Compound  Symmetry  System  Method  Remark  Result  expt.
tetragonal lanthanum dicarbide  I4/mmm, #139  -  SevenNet-0 (machine-learned potential)  -  lowest optical phonon at the zone centre (negative if imaginary) 184.6 cm⁻¹  -
AuAg3TeSe  R3, #146  +0.8% biaxial strain in the (0001) plane  GGA-PBEsol  -  lowest optical phonon at the zone centre (negative if imaginary) 47.24 cm⁻¹  -
ordered Mo0.5W0.5Se1.75S0.25  Cm, #8  -1% uniaxial strain along [001]  r2SCAN+D3(BJ)  -  longest distance from W to its first shell of neighbours 2.526 Å; mean transverse strain 0.194 %  -
AgCdZr6  Pm-3, #200  -  HSE  -  density of states within about 0.2 eV of the Fermi level 0.819 states/eV per atom  -
ordered AlAs0.5Sb0.5  Pmn21, #31  -  PET-MAD-S 1.6 (machine-learned potential)  -  lowest optical phonon at the zone centre (negative if imaginary) 62.29 cm⁻¹; mean lattice thermal conductivity at 300 K 33.16 W/(m K); mean lattice thermal conductivity at 300 K with a single isotope of each element 33.73 W/(m K)  -
In5CuY  P4/mmm, #123  -  GGA-PBEsol  without LO-TO splitting  top optical phonon 174 cm⁻¹  -
Be3Zn2MgAs3H3  R3, #146  -  HSE  doubtful: the cell and its end members may not have kept one structure  energy of mixing from MgBeAsH and ZnBeAsH in the P3m1 structure -1.977 meV/atom  -
TiVSi  P4/nmm  -1% uniaxial strain along [100]  GGA-PBEsol  -  lowest optical phonon at the zone centre (negative if imaginary) 163.3 cm⁻¹  -
Sn2Ir2Cd  P-3m1, #164  -  r²SCAN  -  density 12.58 g/cm³; mean distance to the nearest neighbour 2.686 Å; lattice constant a 4.516 Å; lattice constant c 5.490 Å; mean distance from the Cd site to its 6 nearest neighbours 2.792 Å  -
HfGeO4 (hafnium germanate)  C2221, #20  -  vdW-DF-cx  doubtful: it includes the strain energy of another functional's geometry  energy of formation -2.41 eV per atom  -
CsAlF4 (cesium tetrafluoroaluminate)  P4/mmm, #123  on the lattice of RbAlF4  DD-PBE0  -  theoretical smallest direct gap 13.04 eV  -
ZrNaCsF6  P312, #149  -  r²SCAN  -  theoretical band gap 7.78 eV  -
NbPt2  Immm  -  GGA-PBEsol  -  volume 15.5 Å³ per atom  volume 15.60 Å³/atom (diffraction)
Pd2Ta3  I4/mmm, #139  -  PET-MAD-S 1.6 (machine-learned potential)  -  elastic constant C44 94.21 GPa; Poisson's ratio (Hill average) 0.376  -
PdPtSn2S8  P-1  +2.4% biaxial strain in the (100) plane  rVV10  -  volume 22.0 Å³ per atom  -
SnIrTe4  C2/m, #12  +1.5% uniaxial strain along [001]  r²SCAN  -  theoretical band gap 0.00 eV  -